Computed values

## BaLaPd2Sb2 in P-3m1
r²SCAN results
volume: 27.9 Å³/atom

## Ta3Ni in P4/mmm
HSE06 results
volume: 16.2 Å³/atom

## In4Al4NAs7 in R3m, at 1 GPa
HSE06 results
volume: 23.5 Å³/atom

## Al2GeS in No. 122, -0.5% biaxial strain in the (110) plane
r²SCAN results
volume: 21.7 Å³/atom

## Sn2ZrS3Te3 in P3m1
r2SCAN+rVV10 results
volume: 27.4 Å³/atom

## ordered Ge0.4Si0.6 in No. 8
vdW-DF2 results
volume: 23.0 Å³/atom

## GeSi2 in No. 74, at 2 GPa
r²SCAN results
volume: 20.5 Å³/atom

## AlSc2N3 in No. 71, at 2.5 GPa
r²SCAN results
volume: 10.4 Å³/atom

## ScMgTlCl6 in No. 149
PBEsol results
volume: 28.0 Å³/atom

## GaAgZr2 in No. 123
r2SCAN+rVV10 results
volume: 18.9 Å³/atom

## LaCoO3 in R-3c
MACE-MPA-0 (machine-learned potential) results
volume: 12.0 Å³/atom
measured: LaCoO3 (Pm-3m): volume = 11.15 Å³/atom (diffraction)

## GaMgSrGe2 in No. 119
PBEsol results
volume: 22.0 Å³/atom

## CrNb5 in No. 65, at 20 GPa
HSE06 results
volume: 15.3 Å³/atom

## Cu2PtNi5Co4 in No. 139
PBEsol results
volume: 11.0 Å³/atom

## double perovskite Ba2CdWO6 in Fm-3m
HSEsol results
volume: 14.2 Å³/atom

## MoHfC2 in No. 194
HSE06 results
volume: 11.0 Å³/atom

## Zn2Pt3Mo in No. 123
LDA results
volume: 14.1 Å³/atom

## Al3Au5 in No. 65
PBEsol results
volume: 16.2 Å³/atom

## PbZnF6 in No. 148
r²SCAN results
volume: 13.8 Å³/atom
measured: volume = 13.86 Å³/atom (diffraction)

## Sc6SbAs2Se3 in No. 12
r²SCAN results
volume: 21.2 Å³/atom

## CdAg2SiSe3Te in No. 8
HSE06 results
volume: 27.3 Å³/atom

## ordered BaAgAs0.5P0.5 in No. 187
r²SCAN results
volume: 27.0 Å³/atom

## Sn2GeSi9 in No. 156
PET-MAD-S 1.6 (machine-learned potential) results
volume: 22.6 Å³/atom

## ordered PbS0.5Se0.5 in No. 141, at 1 GPa
r2SCAN+rVV10 results
volume: 27.2 Å³/atom